First-principles data

Compound; Space group; Case; experiment; Theory; Remark; Result
Ba2SSe; R-3m, No. 166; in the unit cell of Pb2SSe; -; PBEsol; -; "mean distance to the nearest neighbour 2.982 Å; mean distance from the Ba site to its 6 nearest neighbours 3.001 Å"
AlN; F-43m, No. 216; uniaxial [111] strain of -1.5%; unstrained AlN (zincblende, F-43m): band gap = 5.34 eV; PBE0; -; theoretical band gap 5.2 eV
CdCN2; I-4m2, No. 119; -; -; r2SCAN; -; static dielectric constant 7
ZnK3F6; P-1, No. 2; (001) plane strained biaxially by +3%; -; HSE03; doubtful: a missing or small moment may come from starting with too little spin, or none; density of states within about 0.2 eV of the Fermi level 0.647 states/eV per atom
GaRuSr; P4/nmm, No. 129; -; -; HISS; -; theoretical band gap 0.0 eV
2H delafossite AlCuO2; -; -; AlCuO2 (rhombohedral delafossite, R-3m): highest zone-centre phonon = 767.2 cm⁻¹ (Raman spectroscopy); optB88-vdW; without LO-TO splitting; highest zone-center phonon frequency 828 cm-1
ZrSc2Al; P4/mmm, No. 123; in the unit cell of MgSc2Zr; -; r2SCAN; -; "resistivity from phonons at 300 K (in the basal plane) 56.52 μΩ cm; resistivity from phonons at 300 K (along c) 112.2 μΩ cm; electron-phonon coupling constant λ 0.537; electrons' mean free path at 300 K 2.638 nm"
PtRhMoW; Pmmm, No. 47; -; -; r2SCAN; -; "transverse speed of sound in a polycrystal 3.197 km/s; elastic Debye temperature 430.3 K"